Within DFT-r2SCAN, AlBN₂ [Cm, no. 8] (-0.8% biaxial strain in the (100) plane) is found to have a calculated minimum direct band gap of 4.267 eV. rock-salt NaCl was studied in RPBE, where its calculated minimum direct band gap equals 5.035 eV. In experiments on NaCl (Fm-3m), the band gap is 8.5 eV. Within GLLB-SC, BiInGa₂O₆ [R3, no. 146] is found to have a calculated minimum direct band gap of 3.958 eV. Hf3SSe5 [P3m1] (at 4 GPa) was studied in PBE0 (remark: doubtful: the step to a band edge, which was taken from another method's bands, may not hold here), where its calculated minimum direct band gap equals 2.401 eV. YNbO₄ [Cmmm, no. 65] (at 7.5 GPa) was studied in PBE+SOC, where its calculated minimum direct band gap equals 2.459 eV. As measured, YNbO4 (monoclinic fergusonite, C2/c) at ambient pressure has a band gap of 4.55 eV (powder, UV-vis diffuse reflectance). ZnV₂O₆ [C2, no. 5] (+0.75% biaxial strain in the (001) plane) was studied in DFT-PBEsol, where its calculated minimum direct band gap equals 2.610 eV. Experimentally, unstrained ZnV2O6 (C2/m) has a smallest direct gap of 2.6 eV (powder, diffuse reflectance). Within PBE0@PBE, GeSi3O8 [Cmmm] (+0.8% biaxial strain in the (001) plane) is found to have a calculated minimum direct band gap of 6.591 eV. Within DFT-PBE, SrCaTi₂O₆ [Cmcm, no. 63] (+2% biaxial strain in the (001) plane, other dimensions held) is found to have a calculated minimum direct band gap of 1.966 eV. cubic SrZrO3 [Pm-3m] was studied in revPBE, where its calculated minimum direct band gap equals 3.688 eV. Within optB88-vdW, Ba₂YInSe₅ [Cmc2₁, no. 36] (+1.5% biaxial strain in the (001) plane) is found to have a calculated minimum direct band gap of 1.104 eV. Experimentally, unstrained Ba2YInSe5 (Cmc21) has a band gap of 2.31 eV (powder, diffuse reflectance). minrecordite CaZnC₂O₆ was studied in HSE06@PBE, where its calculated minimum direct band gap equals 7.138 eV. double perovskite Ba₂YBiO₆ (at 2.5 GPa) was studied in DFT-PBEsol, where its calculated minimum direct band gap equals 2.446 eV. gamma-Si₃N₄ (+3.6% shear strain between [001] and [110]) was studied in AM05, where its calculated minimum direct band gap equals 2.745 eV. Measurements on unstrained Si3N4 (Fd-3m) find a band gap of 5.05 eV. Within DFT-HSE06, Ga₂SiTe [P3m1, no. 156] is found to have a calculated minimum direct band gap of 0.222 eV. Within DFT-HSE06, phenacite-type Ge₃N₄ (+1.2% biaxial strain in the (0001) plane) is found to have a calculated minimum direct band gap of 3.228 eV. Within HSEsol, BaSrZr₂O₆ [R3m, no. 160] is found to have a calculated minimum direct band gap of 4.692 eV. Mo₂Se₃Te [P3m1, no. 156] was studied in DFT-PBEsol, where its calculated minimum direct band gap equals 1.128 eV. Experimentally, Mo2Se3Te (alloy, P63/mmc) has an optical gap of 1.42 eV (1 layer, photoluminescence peak). HfSiO₄ [Imm2, no. 44] (at 7.5 GPa) was studied in DFT-HSE06, where its calculated minimum direct band gap equals 6.370 eV. Ba₂SrSn₃O₉ [P4/mmm, no. 123] was studied in DFT-HSE06, where its calculated minimum direct band gap equals 2.839 eV. Within GW (G0W0 from PBE), Li₄PCl [R3̄m, no. 166] is found to have a calculated minimum direct band gap of 1.923 eV. AgAu₃O₂ [R3̄m, no. 166] was studied in PBE0, where its calculated minimum direct band gap equals 2.808 eV. Within HSE06@PBE, 10H-SiC [P3m1, no. 156] (+3.6% uniaxial strain along [1-100]) is found to have a calculated minimum direct band gap of 4.022 eV. Experiment gives unstrained SiC (cubic, F-43m) a smallest direct gap of 6.0 eV (300 K). Within DFT-PBE, NaLaZr2O6 [Amm2] is found to have a calculated minimum direct band gap of 3.684 eV. Within GW (G0W0 from PBE), ScInN₂ [P3m1, no. 156] is found to have a calculated minimum direct band gap of 2.019 eV. 1T-SnSe₂ [P3̄m1, no. 164] (+2.4% biaxial strain in the (0001) plane) was studied in GW (G0W0 from PBE) (remark: doubtful: the step to a band edge, which was taken from another method's bands, may not hold here), where its calculated minimum direct band gap equals 0.679 eV. Experiment gives unstrained SnSe2 (CdI2 type, P-3m1) a smallest direct gap of 1.97 eV (single crystal, 77 K, allowed direct transitions, optical absorption edge). Al₂SiO₅ [Cmcm, no. 63] was studied in HSE06+D4, where its calculated minimum direct band gap equals 7.561 eV. Measurements on Al2SiO5 (Pnma) find a band gap of 9.1 eV (single crystal, XPS valence edge plus core-level electron energy loss onset). Within GW (G0W0 from PBE), BC₂N [P222₁, no. 17] (-1% uniaxial strain along [001]) is found to have a calculated minimum direct band gap of 3.441 eV. Ga₂Al₃P₅ [I4̄m2, no. 119] (at 6 GPa) was studied in SCAN, where its calculated minimum direct band gap equals 1.786 eV. GaBNAs [P6̄m2, no. 187] (at 0.5 GPa) was studied in HSEsol, where its calculated minimum direct band gap equals 0.354 eV. InGaO3 [P63/mmc] (-0.8% biaxial strain in the (0001) plane) was studied in PBE0@PBE, where its calculated minimum direct band gap equals 3.831 eV. When unstrained InGaO3 (β-Ga2O3 type, C2/m) is measured, the band gap is 3.3 eV (approximate). Within DFT-PBEsol, TaVO5 [Pmc21] (on the lattice of TaNbO5) is found to have a calculated minimum direct band gap of 1.858 eV. In₃AlN₄ [Pm, no. 6] (-1% uniaxial strain along [100]) was studied in PBE0@PBE, where its calculated minimum direct band gap equals 2.029 eV.